1. B2NAs [P-6m2]: rev-vdW-DF2 lattice constant a 3.055 Å, density 3.420 g/cm³, mean distance to the nearest neighbour 1.764 Å
2. In4AlP2As3 [I-4m2]: DFT-PBEsol lattice constant a 4.183 Å, lattice constant c 29.60 Å, density 4.956 g/cm³, mean distance to the nearest neighbour 2.537 Å
3. PtZnSeTe [P4/mmm], +1.2% [110] uniaxial strain: DFT-r2SCAN lattice constant a 3.882 Å, lattice constant c 5.437 Å, density 9.467 g/cm³, mean distance to the nearest neighbour 2.719 Å, shortest distance from Zn to its first shell of neighbours 2.719 Å, longest distance from Zn to its first shell of neighbours 2.766 Å
4. Sn2Ge2SeTe3 [Pm], -0.75% uniaxial strain along [100]: rev-vdW-DF2 lattice constant a 4.536 Å, lattice constant b 4.270 Å, lattice constant c 11.93 Å, density 6.067 g/cm³, mean distance to the nearest neighbour 2.757 Å, shortest distance from Se to its first shell of neighbours 2.537 Å
5. K2Sn2H5Br [P4/mmm], at 1 GPa: DFT-r2SCAN lattice constant a 4.315 Å, lattice constant c 11.03 Å, density 3.239 g/cm³, mean distance to the nearest neighbour 2.360 Å, mean distance from the K site to its first shell of neighbours 2.895 Å
6. NaLi2CuS2 [P-6m2]: DFT-PBEsol lattice constant a 4.191 Å, lattice constant c 5.973 Å, density 3.007 g/cm³, mean distance to the nearest neighbour 2.553 Å
7. ordered CeCl1.5Br1.5 [Pm], -1.2% [010] uniaxial strain: DFT-PBE lattice constant a 7.736 Å, lattice constant b 4.260 Å, lattice constant c 8.036 Å, density 4.462 g/cm³, mean distance to the nearest neighbour 2.949 Å, shortest distance from Cl to its first shell of neighbours 2.880 Å
8. Nd6Ni2Si3 [Pm]: DFT-PBE lattice constant a 11.68 Å, lattice constant b 4.488 Å, lattice constant c 11.74 Å, β of the conventional cell 118.9 °
9. CuO2 [Cmcm], at 20 GPa: rev-vdW-DF2 (remark: doubtful) lattice constant a 2.857 Å, lattice constant c 3.854 Å, mean distance to the nearest neighbour 1.906 Å
10. Fe2Pt3Ni3 [P4mm], +1% [001] uniaxial strain: DFT-PBEsol lattice constant a 3.726 Å, lattice constant c 7.264 Å, density 14.37 g/cm³, mean distance to the nearest neighbour 2.527 Å, shortest distance from Fe to its first shell of neighbours 2.462 Å, longest distance from Fe to its first shell of neighbours 2.757 Å
11. HfSeTe [C2/m], -1.5% [010] uniaxial strain: PBE+D3(BJ) lattice constant a 14.31 Å, lattice constant b 3.749 Å, lattice constant c 6.606 Å, density 8.036 g/cm³, mean distance to the nearest neighbour 2.727 Å, shortest distance from Te to its first shell of neighbours 2.880 Å
12. MnNbS4 [Amm2], ε_biax = +0.8% in the (100) plane: rev-vdW-DF2 lattice constant a 11.71 Å, lattice constant b 3.318 Å, lattice constant c 5.634 Å, density 4.190 g/cm³, mean distance to the nearest neighbour 2.390 Å, shortest distance from Nb to its first shell of neighbours 2.463 Å
13. CoNi3Ge2Si2 [Pm]: DFT-PBEsol lattice constant a 5.292 Å, lattice constant b 3.259 Å, lattice constant c 5.722 Å, density 7.345 g/cm³, mean distance to the nearest neighbour 2.288 Å, β of the conventional cell 90.06 °
14. YAu2Tl [Fm-3m], at p = 0.5 GPa: DFT-r2SCAN lattice constant a 7.030 Å, density 13.14 g/cm³, mean distance to the nearest neighbour 3.044 Å, shortest distance from Tl to its first shell of neighbours 3.044 Å, longest distance from Tl to its first shell of neighbours 3.044 Å, change in volume -0.598 %
15. beta-trigermanium tetranitride [P63/m], ε_biax = +1% in the (0001) plane: DFT-PBE lattice constant a 8.238 Å, lattice constant c 3.110 Å, density 4.977 g/cm³, mean distance to the nearest neighbour 1.868 Å, shortest distance from Ge to its first shell of neighbours 1.867 Å, longest distance from Ge to its first shell of neighbours 1.883 Å; vs measured: unstrained Ge3N4 (P63/m): a = 8.032 Å (powder diffraction); unstrained Ge3N4 (rhombohedral, R-3): density = 5.25 g/cm³ (pycnometry)
16. FeCoNi2 [Pmma], ε_biax = -1.6% in the (001) plane: DFT-PBEsol lattice constant a 4.841 Å, lattice constant b 3.419 Å, lattice constant c 4.997 Å, density 9.321 g/cm³, mean distance to the nearest neighbour 2.421 Å, shortest distance from Co to its first shell of neighbours 2.420 Å